Simulation summary

Calculations on alpha-BiB3O6 (C2) with rVV10 yield a volume of 11.4 Å3/atom. In the lab, it shows a volume of 11.13 Å³/atom (diffraction).
Calculations on Pb3Bi2S6 (Cmcm) with DFT (PBE) yield a volume of 26.7 Å3/atom. Measurements on it find a volume of 25.89 Å³/atom (diffraction).
With r2SCAN+rVV10, we obtain for L12 FePd3 (Pm-3m) a volume of 14.2 Å3/atom.
With r2SCAN+D4, we obtain for hexagonal InGaO3 (P63/mmc) a volume of 11.4 Å3/atom. As measured, InGaO3 (P63/mmc) has a volume of 11.42 Å³/atom (diffraction).
With optB86b-vdW, we obtain for anosovite-type tritantalum pentanitride a volume of 12.8 Å3/atom. Measurements on Ta3N5 (Cmcm) find a volume of 12.82 Å³/atom (diffraction).
Calculations on scheelite SrWO4 (I41/a) with BLYP yield a volume of 15.8 Å3/atom.
With HSEsol, we obtain for VCo₃ (No. 194) a volume of 11.8 Å3/atom. In the lab, VCo3 (P6/mmm) shows a volume of 11.21 Å³/atom (diffraction).
Calculations on CsInTe₂ (No. 15) with revPBE yield a volume of 48.7 Å3/atom. Experimentally, it has a volume of 42.56 Å³/atom (293 K, diffraction).
With HSEsol, we obtain for D-type dierbium trisulfide a volume of 22.4 Å3/atom. In experiments on Er2S3 (P21/m), the volume is 22.95 Å³/atom (diffraction).
Calculations on antifluorite sodium monosulfide (No. 225) with r2SCAN+D4 yield a volume of 22.8 Å3/atom. In the lab, it shows a volume of 23.39 Å³/atom (diffraction).
Calculations on niobium(V) fluoride (No. 12) with rVV10 yield a volume of 14.0 Å3/atom. In the lab, it shows a volume of 14.72 Å³/atom (diffraction).
Calculations on LaRh (No. 63) with B3LYP yield a volume of 24.9 Å3/atom.
Calculations on EuF3 (Pnma) with LAK yield a volume of 12.9 Å3/atom. Measurements on EuF3 (Pnma) find a volume of 12.74 Å³/atom (diffraction).
With PBE0, we obtain for HgF2 (Fm-3m) a volume of 14.3 Å3/atom. Experiment gives it a volume of 14.17 Å³/atom (diffraction).
With HSE06+D3, we obtain for covellite CuS (P63/mmc) a volume of 16.4 Å3/atom. In experiments on it, the volume is 17.01 Å³/atom (diffraction).
With r2SCANh, we obtain for thallium gallium ditelluride (No. 140) a volume of 31.7 Å3/atom. Measurements on TlGaTe2 (I4/mcm) find a volume of 30.48 Å³/atom (diffraction).